Task: estimate the PET-OMat-S+D3(BJ) (machine-learned potential) result for CuLuNI (P3m1).
Answer: volume 19.4 Å³ per atom

Q: What does MACE-MPA-0 (machine-learned potential) give for Au2Nb (P6/mmm) (at 3 GPa)?
A: The elastic constant C44 is 42.56 GPa, the Poisson's ratio (Hill average) is 0.360, the longitudinal speed of sound in a polycrystal is 4.448 km/s, the transverse speed of sound in a polycrystal is 2.078 km/s and the elastic Debye temperature is 269.6 K.

Task: estimate the GGA-PBEsol result for anatase hafnium(IV) oxide (I41/amd).
Answer: lowest optical phonon at the zone centre (negative if imaginary) 117.5 cm⁻¹ and mean electronic relative permittivity 4.140
When HfO2 (phase not stated) is measured, the electronic permittivity is 4 (from refractive index squared).

Task: estimate the EAM (force field) result for Cu8Ag6PtNi (Pm) (-2.4% (010) biaxial strain).
Answer: energy relative to the unstrained cell 9.030 meV/atom and mean in-plane stress, positive in tension -4.243 GPa

Q: What does BLYP give for pyrite ferrous disulfide (Pa-3) (remark: without LO-TO splitting)?
A: The highest zone-center phonon is 392 cm⁻¹.
In experiments on it, the highest zone-centre phonon is 430 cm⁻¹ (pyrite, cubic, single crystal, 300 K, micro-Raman).

Task: estimate the GGA-PBE result for Sn3AgAu2 (R-3c).
Answer: density of states within about 0.4 eV of the Fermi level 0.375 states/eV per atom

Task: estimate the GGA-PBE result for NiAs-type PtSb (P63/mmc).
Answer: density 12.29 g/cm³, mean distance to the nearest neighbour 2.789 Å, lattice constant a 4.221 Å, lattice constant c 5.549 Å and mean distance from the Sb site to its 6 nearest neighbours 2.804 Å
In experiments on it, a = 4.13, c = 5.47 Å (NiAs type).

Task: estimate the PET-MAD-S 1.6 (machine-learned potential) result for W3Nb2 (Fmmm).
Answer: volume 16.7 Å³ per atom

Q: What does HSE06@PBE give for Sb2S2Te (I41md)?
A: The calculated smallest direct gap is 1.956 eV.

Q: What does LDA give for BiCuMgBr (P4/mmm)?
A: The lowest optical phonon at the zone centre (negative if imaginary) is -64.72 cm⁻¹.

Q: What does MACE-MPA-0 (machine-learned potential) give for OsTaLi2O6 (R3)?
A: The lowest optical phonon at the zone centre (negative if imaginary) is 144.6 cm⁻¹.

Q: What does MACE-MPA-0+D3(BJ) (machine-learned potential) give for Ga4P2AsSb (P-42m)?
A: The volume is 22.8 Å³ per atom.